Computed values

HISS predicts that a (1 1 0)-oriented surface of ceria (CeO2) (d_slab = 9.5 Å) has a computed smallest valence-to-conduction band gap at the same k-point of 3.930 eV. In experiments on bulk CeO2 (cubic fluorite, Fm-3m), the smallest direct gap is 3.27 eV (powder, UV-vis absorption).
r2SCAN+rVV10 gives a freestanding sheet of In2SSe2 (C2/m) (2 layers thick) a me* of 0.18 m_e.
vdW-DF-cx gives a (0 0 1)-oriented surface of Co2Cu5 (C2/m) (d_slab = 7.6 Å) (remark: doubtful: it includes the strain energy of another functional's geometry) a surface energy of 3.4 J/m^2.
r²SCAN predicts that RhNiP (P4/nmm) has an E_f of -0.7 eV atom⁻¹.
r²SCAN gives La4Co2Zn2Cd (P2/m) a density of states within about 0.4 eV of the Fermi energy of 0.823 states/eV per atom.
N12 gives VIr2Te4Se2 (Cm) (remark: doubtful: it includes the strain energy of another functional's geometry) a ΔH_mix relative to VIr2Te6 (C2/m) and VIr2Se6 (C2/m) of 31.84 meV atom⁻¹.
PBEsol predicts that a (10-10) film of FeCo4Pt (about 10 Å thick) has a cell length a of 3.986 Å, a b of 5.025 Å, an average nearest-neighbor distance ⟨dNN⟩ of 2.325 Å and a thickness between the outermost atoms of 8.985 Å.
r2SCAN+D3(BJ)+SOC predicts that an In dopant on a Si site (In_{Si}) (3-fold site) in Hf3Cu4Si4 (C2/m) (1 out of 12) has a density of states within about 0.4 eV of the Fermi energy of 0.363 states/eV per atom.
r²SCAN predicts that a neutral Pt-site vacancy (V_{Pt}) in Pt2Pd8Sn (P-1) (33-atom simulation cell, with respect to the elemental phases) has a formation enthalpy of 1.4 eV.
HSE06+D3 gives a freestanding sheet of SrI2 (R-3m) (3 layers thick) an EA of 2.4 eV.
PBEsol gives a (1 0 0)-oriented surface of Ag8Al (I4/mmm) (d_slab = 8.5 Å) an electron work function of 4.4 eV.
PBEsol gives a neutral Rb-site vacancy (V_{Rb}) in RbHS (Cmcm) (24-atom simulation cell, with respect to the elemental phases) a formation enthalpy of 3.7 eV.
SOGGA11 predicts that Nb substituting for Sc in L12 ScIr3 (Pm-3m) (1 in 8) (remark: doubtful: it includes the strain energy of another functional's geometry) has an energy of substitution of -0.4 eV.
r2SCAN+rVV10 gives Co substituting for Ge in Fe3Ge (Fm-3m) (1 in 8) a density of states within about 0.4 eV of the Fermi energy of 0.730 states/eV per atom, a spin polarization around the Fermi energy of -48.75 %, a total spin magnetic moment of the cell of 59.97 Bohr magnetons and a largest single-site spin moment (m_max) of 2.723 Bohr magnetons.
HSE06 predicts that a neutral Ba interstitial in Ba2MgB2S6 (C2/m) (33-atom cell) has a largest host-atom relaxation distance of 1.857 Å.
r²SCAN predicts that a neutral Pd antisite on the Ti site (Pd_{Ti}) in Ti6IrPd (Pm-3) (32-atom simulation cell, with respect to the elemental phases) has a formation enthalpy of -0.9 eV.
MACE-MPA-0 (machine-learned potential) predicts that AuCu2Zn (I-4m2) (remark: without LO-TO splitting) has a highest Γ-point phonon frequency of 186 cm^-1.
optB88-vdW gives a neutral Mn self-interstitial (Mn_{i}) in Rb2Mn3Se4 (Ibam) (36-atom simulation cell) (remark: not the ground state) a total spin magnetic moment of the cell of 63 Bohr magnetons and a largest single-site spin moment (m_max) of 4.492 Bohr magnetons.
PBEsol predicts that a neutral Rh-site vacancy (V_{Rh}) (12-fold site) in YRh3P (I4mm) (25-atom simulation cell) (remark: doubtful: the average over energy may be far from the value at the Fermi level itself, and can even change the other way) has a density of states within about 0.4 eV of the Fermi energy of 0.594 states/eV per atom.
HSE06 gives a Zr dopant on a La site (Zr_{La}) in SrLaNiO4 (Cmcm) (1 out of 4) (remark: doubtful: the cell isn't fully relaxed) a density of states within about 0.4 eV of the Fermi energy of 0.000 states/eV per atom, a total spin magnetic moment of the cell of 5 Bohr magnetons and a largest single-site spin moment (m_max) of 1.659 Bohr magnetons.
PBEsol gives a F dopant on a Cl site (F_{Cl}) (site 1 of 2) in RbICl6 (C2/m) (1 out of 24) an average distance from the dopant atom to the nearest neighboring atom of 2.004 Å.
r²SCAN predicts that a freestanding sheet of AlAsSiS (remark: doubtful) has an EA of 3.9 eV.
r²SCAN predicts that a Mo dopant on a Ta site (Mo_{Ta}) in Ca2LaTaO6 (R-3) (1 out of 7) has a total spin magnetic moment of the cell of 1 Bohr magnetons and a largest single-site spin moment (m_max) of 0.578 Bohr magnetons.
HSE06+D3 gives a sheet of LaFAt2 (R3m) (1 layer) an EA of 3.2 eV.